First-principles data

formula; symmetry; measured; method; volume [Å³/atom]
SiC; P3m1; SiC (R3m): volume 10.33 Å³/atom (diffraction); PET-OMat-S (machine-learned potential); 11.1